DFT results

r²SCAN gives Cs2AcF5 (Pnma) a net magnetic moment of 0.00 μB per atom.

r2SCANh gives Ag₁₆BiB₁₅O₃₂ (P1, No. 1) a net magnetic moment of 0.00 μB per atom.

r²SCAN gives Pt2Au3 (R-3m) a net magnetic moment of 0.00 μB per atom.

r²SCAN predicts that Y₄TaN₅ (I4, No. 79) has a net magnetic moment of 0.00 μB per atom.

r²SCAN predicts that Ga2TiO5 (Pnma) has a net magnetic moment of 0.00 μB per atom.

r2SCAN+rVV10 gives CsRbSn₂I₆ (Pmc2₁, No. 26) a net magnetic moment of 0.00 μB per atom.

r2SCAN+rVV10 gives Gd₂GeO₅ (P2₁/c, No. 14) (remark: the magnetic order is undecided) a net magnetic moment of 0.44 μB per atom.

r²SCAN gives Ba₄Sm₂Cu₅SbO₁₄ (P4/mbm, No. 127) (remark: 4f moments left out) a net magnetic moment of 0.00 μB per atom.

r2SCAN+rVV10 gives CsNaO (R-3m, No. 166) a net magnetic moment of 0.00 μB per atom.

r²SCAN predicts that CaSn₃ (R-3m, No. 166) has a net magnetic moment of 0.00 μB per atom.

r2SCAN+rVV10 predicts that Rb2BaO2 (R-3m) has a net magnetic moment of 0.00 μB per atom.

r²SCAN predicts that Zr₆SiSb₂ (P-6, No. 174) has a net magnetic moment of 0.00 μB per atom.

HSE06 predicts that La2ONBr (I-4m2) has a net magnetic moment of 0.00 μB per atom.

r2SCAN+rVV10 gives MgGe₂Si₆Se₂ (P-3m1, No. 164) a net magnetic moment of 0.00 μB per atom.

r2SCAN+rVV10 gives TiSi₉C₁₀ (P-4m2, No. 115) a net magnetic moment of 0.00 μB per atom.

r²SCAN predicts that ScZr₂N₃ (Immm, No. 71) has a net magnetic moment of 0.00 μB per atom.

r²SCAN predicts that Hf₃Cu₂Ag (P4/nmm, No. 129) (remark: the magnetic order is undecided) has a net magnetic moment of 0.19 μB per atom.

r²SCAN gives fct FePt a net magnetic moment of 1.78 μB per atom. When FePt (P4/mmm) is measured, the net moment is 1.7 μB/atom.

PBEsol predicts that CsZr₈W₄₄Bi₈ (P4/mmm, No. 123) has a net magnetic moment of 0.00 μB per atom.

r2SCAN+rVV10 predicts that CsCuHfTeS₂ (Cmcm, No. 63) has a net magnetic moment of 0.00 μB per atom.

r2SCAN+U gives KCa₇YCu₇F₃₂ (P2, No. 3) (remark: the magnetic order is undecided) a net magnetic moment of 0.02 μB per atom.

r2SCAN+U predicts that Mn2O(AsO4) (Pnnm) has a net magnetic moment of 0.00 μB per atom.

r²SCAN gives CsMg₂RhSb₃O₁₁(OH) (P-1, No. 2) a net magnetic moment of 0.00 μB per atom.

r²SCAN predicts that Ta₈SeS (Cm, No. 8) has a net magnetic moment of 0.00 μB per atom.

r2SCAN+U+rVV10 gives MoSiO2(PO4) (P21/c) a net magnetic moment of 0.00 μB per atom.

r²SCAN gives ScAu₂In (P2/m, No. 10) a net magnetic moment of 0.00 μB per atom.

r²SCAN predicts that RhTlInPb (C222₁, No. 20) has a net magnetic moment of 0.00 μB per atom.

r²SCAN predicts that RhF₃ (R-3c, No. 167) has a net magnetic moment of 0.00 μB per atom.

r²SCAN predicts that AcPaHf2N4 (R-3m) has a net magnetic moment of 0.00 μB per atom.

r²SCAN gives KBa₃SiS₃ (Pban, No. 50) a net magnetic moment of 0.00 μB per atom.

r²SCAN gives AcPd3Be2 (P6/mmm) a net magnetic moment of 0.00 μB per atom.

r²SCAN gives CrZrO₅ (Pnma, No. 62) a net magnetic moment of 0.00 μB per atom.